First-principles data

Crystal  Symmetry  System  Theory  Remark  Result  observed
trigonal MgZn2Se3  P3m1, #156  -  DFT-PBEsol  -  static k value 9.3  -
trigonal Se  P3221  -  PBE+D3(BJ)  -  directional harmonic mean hole mass ⟨1/m_h*⟩⁻¹ 0.226 m_e  hole mass 1.4 m_e (trigonal, density-of-states)
Al  Im-3m  -  PET-MAD-S 1.6 (machine-learned potential)  -  V/N 16.2 Å³ per atom  Al (Fm-3m): volume 16.41 Å³/atom (diffraction)
orthorhombic TiTa2C3  Cmcm, #63  -  DFT-PBEsol  doubtful  N(E) within ~0.4 eV of E_F 0.305 states/eV per atom  -
ZrWC2  P-6m2  -  DFT-PBE  -  incompressibility 289 GPa  -
In2NAs  R3m  -0.5% biaxial strain in the (11-20) plane  DFT-PBE  -  N(E) within ~0.2 eV of E_F 0.199 states/eV per atom; E(ε) − E(0) 0.470 meV/atom; half-trace of the in-plane stress tensor (compression negative) -0.627 GPa  -
hexagonal CaMg14Nb  P-6m2, #187  +1.6% equibiaxial strain in (0001)  r2SCAN+D3(BJ)  -  V/N 22.9 Å³ per atom  -
CrVO4-type ferric phosphate  -  antiferromagnetic order between adjacent (001) planes  rSCAN  -  net magnetization 0.00 μB per atom  -
trigonal Cu2ZnSnO4  P-3m1, #164  -  SevenNet-l3i5 (machine-learned potential)  without LO-TO splitting  highest-frequency Γ mode without LO–TO splitting 745 1/cm  -
PtSeTe  P3m1  -3.6% biaxial strain in the (10-10) plane  rev-vdW-DF2  -  c-axis lattice parameter 4.863 Å; theoretical density 10.30 g/cm³; mean nearest-neighbour distance 2.601 Å; minimum first-shell distance around Se 2.577 Å; longest Se–neighbour distance in the first coordination sphere 2.618 Å; strain along the (10-10) plane normal 2.747 %  -
ScPb2BiO6  P4/mmm  -  LAK  doubtful  directional harmonic mean hole mass ⟨1/m_h*⟩⁻¹ 0.573 m_e  -
tetragonal PdNiZn2  P4/mmm, #123  -  DFT (r2SCAN)  -  N(E) within ~0.2 eV of E_F 0.399 states/eV per atom; ⟨v_F⟩ 6.178 10⁵ m/s  -